Simulation summary

crystal; space group; case; method; volume [Å³ per atom]; observed
MgZnO2 (magnesium zinc oxide); P3m1; -0.5% biaxial strain parallel to (0001); GGA-PBE; 12.2; -
Ga2AlBSb4; R3m; -; GGA-PBEsol; 26.0; -
simple cubic Sn; -; -; PET-MAD-S 1.6 (machine-learned potential); 28.6; Sn (I41/amd): volume 27.05 Å³/atom (diffraction)
KBiNb2O6 (potassium bismuth niobium oxide); P4/mmm; under 2.5 GPa; GGA-PBE; 13.1; -
monoclinic LiVO3; C2/c; +1.5% uniaxial strain along [001]; PET-MAD-S 1.6 (machine-learned potential); 11.7; -
BaAl2HfO6 (barium aluminum hafnium oxide); Imm2; -; SevenNet-l3i5 (machine-learned potential); 11.2; -
Ti-Ta-Co-Cu compound TiTaCo8Cu2; R3m; under uniaxial strain of -3% in the [0001] direction; GGA-PBEsol; 11.3; -
SnCP2H5I3; Amm2; -; r²SCAN; 26.1; -